Computed values

| formula | symmetry | case | theory | remark | volume [Å³/atom] | lab value |
|---|---|---|---|---|---|---|
| CoAg2Ni6Cu6 | Fmm2 | at 4 GPa | EAM (force field) | - | 12 | - |
| orthorhombic Cl | Cmce | at 1.5 GPa | PET-OMAD-S+D3(BJ) (machine-learned potential) | doubtful: it relaxed to a cell whose proportions differ from the given one's by over 8% | 22 | Cl (Cmce) at ambient pressure: volume 29.05 Å³/atom (diffraction) |